We ran LAK on Na2BrCl (space group P4/mmm) and found that its theoretical widest gap near the Fermi level is 5.536 eV and its theoretical gap between filled and empty levels is 5.536 eV.

When chalcopyrite AGS (space group #122) is calculated with HSE06@PBE, the theoretical widest gap near the Fermi level is 2.209 eV and the theoretical gap between filled and empty levels is 2.209 eV. As measured, it has a band gap of 2.7 eV.

We ran LDA on Sb substituting for P (next to 3 Al and 1 Ga) in Ga3Al3P2N4 (space group Cm) (1 in 6) and found that its theoretical widest gap near the Fermi level is 1.619 eV and its theoretical gap between filled and empty levels is 1.619 eV.

When ordered W$_{0.75}$Mo$_{0.25}$S$_{2}$ (space group #25) is calculated with PBE0, the theoretical widest gap near the Fermi level is 2.021 eV and the theoretical gap between filled and empty levels is 2.021 eV. In the lab, W0.75Mo0.25S2 (alloy, P63/mmc) shows a band gap of 2.27 eV (1 layer, 300 K, scanning tunnelling spectroscopy).

When Mg$_{3}$NH$_{3}$ (space group #221) is calculated with PBEsol, the theoretical widest gap near the Fermi level is 3.128 eV and the theoretical gap between filled and empty levels is 3.128 eV.

We ran LDA on ordered In$_{0.8}$Al$_{0.2}$P$_{0.8}$As$_{0.2}$ (space group #8) and found that its theoretical widest gap near the Fermi level is 0.383 eV and its theoretical gap between filled and empty levels is 0.383 eV.

When a neutral O vacancy (site 4 of 6) in HfZr3O8 (space group Pmm2) (24-atom cell) is calculated with HSE06@PBE, the theoretical widest gap near the Fermi level is 3.499 eV and the theoretical gap between filled and empty levels is 1.850 eV.

We ran RPBE on KRbH2 (space group P4/mmm) and found that its theoretical widest gap near the Fermi level is 3.035 eV and its theoretical gap between filled and empty levels is 3.035 eV.

We ran PBE on yttrium niobate (space group #4) and found that its theoretical widest gap near the Fermi level is 2.581 eV and its theoretical gap between filled and empty levels is 2.581 eV. Measurements on YNbO4 (monoclinic fergusonite, C2/c) find a band gap of 4.55 eV (powder, UV-vis diffuse reflectance).

When a selenium-on-tellurium substitution in ordered Cd$_{0.75}$Zn$_{0.25}$Te (space group #215) (1 in 16) is calculated with PBE, the theoretical widest gap near the Fermi level is 0.663 eV and the theoretical gap between filled and empty levels is 0.663 eV.

When a sulfur-on-nitrogen substitution (site 3 of 4) in α-germanium(IV) nitride (1 in 16) is calculated with r2SCAN+D3(BJ), the theoretical widest gap near the Fermi level is 1.486 eV and the theoretical gap between filled and empty levels is 0.450 eV.

We ran HSE06 on a neutral sulfur-site vacancy (next to 3 Hf) in ordered Hf$_{0.5}$Zr$_{0.5}$S$_{2}$ (space group #164) (24-atom cell) (remark: doubtful: the moment doesn't fit the electron count, so bands are partly filled on this k-mesh) and found that its theoretical widest gap near the Fermi level is 0.539 eV, its theoretical gap between filled and empty levels is 0.000 eV, its net spin moment of the cell is 1.5 μB and its largest spin moment on one atom is 0.174 μB.

When wurtzite magnesium sulphide (space group #186) is calculated with vdW-DF-cx, the theoretical widest gap near the Fermi level is 3.568 eV and the theoretical gap between filled and empty levels is 3.568 eV.

We ran PBEsol on a titanium-on-scandium substitution (4-fold site) in scandium aluminate (space group #8) (16.7% Ti) and found that its theoretical widest gap near the Fermi level is 2.852 eV and its theoretical gap between filled and empty levels is 0.462 eV.

We ran HSE06 on Na$_{3}$AlGeSe (space group #9) and found that its theoretical widest gap near the Fermi level is 0.992 eV and its theoretical gap between filled and empty levels is 0.992 eV.

We ran HSE06@PBE on a neutral oxygen-site vacancy (site 5 of 6) in ordered Hf$_{0.75}$Zr$_{0.25}$O$_{2}$ (space group #25) (24-atom cell) and found that its theoretical widest gap near the Fermi level is 3.316 eV and its theoretical gap between filled and empty levels is 2.057 eV.